cubic Ba2 O6 Ta1 Y1 (space group Fm-3m, cubic)
functional: PBE0@PBE
theoretical band gap: 5.92 eV
experiment: band gap = 4.6 eV (powder, diffuse reflectance)

tetragonal S1 Se1 Te2 Zn4 (space group P-42m, tetragonal)
functional: PBEsol+D3(BJ)
bulk modulus: 58 GPa

monoclinic Cd5 Pb1 S4 Se1 Te1 (space group Cm, monoclinic)
functional: DFT-PBEsol
remark: doubtful
hole mass (harmonic mean over directions): 0.848 m_e

tetragonal Au3 Cu1 In2 (space group P4mm, tetragonal)
functional: SevenNet-0 (machine-learned potential)
elastic constant C44: 14.29 GPa
Poisson's ratio (Hill average): 0.458

rhombohedral Mn1 Ni1 O6 Ti2 (space group R3, rhombohedral)
functional: hybrid DFT (HSE06)
remark: not the ground state
magnetic moment: 0.70 μB per atom

Mn2RuPtP2 (space group Pmn21), (100) surface, 5.4 Å film
functional: DFT-PBEsol
density of states within about 0.2 eV of the Fermi level: 0.667 states/eV per atom
spin polarisation near the Fermi level: -10.21 %
largest spin moment on one atom: 3.329 μB

zincblende GaP
functional: DFT-PBEsol
theoretical smallest direct gap: 1.820 eV
experiment: smallest direct gap = 2.78 eV (zincblende, 300 K, at zone centre)

(001)-oriented MoSi2-type Au2Al surface, 13.1 Å film
functional: DFT (r2SCAN)
theoretical band gap: 0.00 eV
experiment: bulk Au2Al (phase not stated): band gap = 0 eV (metallic, no gap)

Co1 Fe1, thin (110)-oriented layer, about 12 Å thick, with Ti for the outermost Fe
functional: DFT-PBE
density of states at the Fermi level: 0.627 states/eV per atom
spin polarisation near the Fermi level: -25.47 %
largest spin moment on one atom: 2.824 μB

K4Ag2AsP (space group Amm2)
functional: DFT-PBE
volume: 30.0 Å³ per atom

TaS2, Nb substituting for Ta in a sheet, 8.33% Nb
functional: DFT-PBEsol
height between the outermost atoms: 3.156 Å
mean distance from the doped site to its 6 nearest neighbours: 2.483 Å
change in area per atom: 0.018 %

(100)-oriented monoclinic Mo2 Ta2 W1 surface (space group C2/m, monoclinic), 19.6 Å film
functional: DFT-PBE
density of states within about 0.2 eV of the Fermi level: 0.669 states/eV per atom

(010)-oriented monoclinic Ca2 N2 W1 surface (space group C2/m, monoclinic), 10.3 Å film
functional: RPBE
theoretical band gap: 0.00 eV

Ba4HfZrPb2O12 (space group I4/mmm)
functional: MACE-MPA-0 (machine-learned potential)
formation energy: -2.64 eV per atom

In5Al3As2Sb6 (space group Pm)
functional: PET-OMat-S (machine-learned potential)
bulk modulus: 43 GPa

(010)-oriented orthorhombic Si1 Ti1 surface (space group Cmmm, orthorhombic), 4.2 Å film
functional: DFT-PBEsol
remark: doubtful: it includes the strain energy of another functional's geometry
surface energy: 1.28 J/m²

triclinic O2 Si1 (space group P1, triclinic), H_i^× center, 24-atom cell, Si-rich
functional: PET-OMat-S (machine-learned potential)
formation energy: 2.30 eV

B4N3P (space group Cm), (010) surface, 5.5 Å film
functional: DFT-PBE
remark: doubtful: the cells may differ in a second way, such as a distortion that only some of them made, so their differences needn't come from the stated change
ionization energy: 5.75 eV

(110)-oriented tetragonal Cu1 Li1 O1 surface (space group I4/mmm, tetragonal), 18.1 Å film
functional: DFT-PBE
surface energy: 0.31 J/m²

MnNi2Cl6 (space group C2/m), sheet, 2 layers
functional: vdW-DF-cx
magnetic moment: 1.00 μB per atom

(0001)-oriented hexagonal ordered In0.25Al0.75 surface (space group P63/mmc, hexagonal), 5.1 Å film
functional: AM05
remark: doubtful: it includes the strain energy of another functional's geometry
surface energy: 0.61 J/m²

(110)-oriented tetragonal P1 Ta1 surface (space group I41md, tetragonal), 8.2 Å film
functional: DFT (r2SCAN)
theoretical band gap: 0.00 eV
experiment: bulk P1 Ta1 (I41md): band gap = 0 eV (metallic, no gap)

monoclinic As1 Nb2 P3 Ta2 (space group C2, monoclinic), Si_P center (next to 4 Nb and 2 Ta), 16.7% Si
functional: DFT (LDA)
remark: doubtful
density of states within about 0.4 eV of the Fermi level: 0.328 states/eV per atom

hexagonal Cu1 Sb1 Sr1 (space group P63/mmc, hexagonal), As_Sb center, 1 in 8
functional: DFT (r2SCAN)
density of states within about 0.4 eV of the Fermi level: 0.180 states/eV per atom